Calculated properties

As measured, unstrained Si2Ta (P6422) has a band gap of 0 eV (a metal, no gap). optPBE-vdW predicts that Si2Ta (Fddd, No. 70) (+4.5% [100]/[001] shear strain) has a theoretical energy band gap of 0.00 eV.
optPBE-vdW predicts that BaSrH3Br (C2/m) (remark: doubtful) has an electron effective mass m* of 0.57 m_e.
HSE06 predicts that BrH4INa6 (C2/m, No. 12) has a lowest q = 0 optical phonon frequency ν_opt (minus sign if imaginary) of 49.24 cm-1.
DD-r2SCANH predicts that FrInO2 (I-42d) (-1% uniaxial strain along [100]) has a theoretical minimum vertical band gap of 4.321 eV.
rVV10 gives S8Ta2VW (Pmm2, No. 25) a formation energy of -1.04 eV per atom.
HSE06+D3(BJ) predicts that AlTe (R-3m, No. 166) (remark: without LO-TO splitting) has a maximum zone-center phonon frequency (no LO-TO splitting) of 461 cm-1.
HSE06 predicts that LuO2ScY6 (Fm-3m, No. 225) has a theoretical energy band gap of 0.00 eV.
AM05 gives NiAs-type BaO (P6_3/mmc, No. 194) ((10-10)-plane biaxial strain: +2%, cell clamped out of plane) an energy difference ΔE with respect to the unstrained lattice of 8.871 meV atom⁻¹ and a mean in-plane stress σ_∥ (positive = tensile) of 3.341 GPa.
r²SCAN gives Cr2Sb2Sr (P-3m1, No. 164) a DOS near E_F (about ±0.2 eV) of 0.300 states/eV per atom, a spin polarization P close to the Fermi level of 100 % and a largest atomic spin magnetic moment of 3.930 μ_B.
PBEsol+DMFT gives GeSnV6 (Pm-3, No. 200) a maximum dynamically screened moment of a d shell in the paramagnetic state of 0.329 μ_B, a largest instantaneous d-electron local moment of 1.909 μ_B and a quasiparticle mass renormalization of 1.345.
GGA-PBEsol gives Y2VCu3 (R-3m) an incompressibility of 88 GPa.
r²SCAN predicts that CsRb2TaSe4 (I-42m) has a lowest q = 0 optical phonon frequency ν_opt (minus sign if imaginary) of 31.94 cm-1, an orientationally averaged electronic relative permittivity ε_r,∞ of 3.675, a static refractive index n(0) averaged over directions of 1.917 and a Δn (n_e − n_o) of 0.025.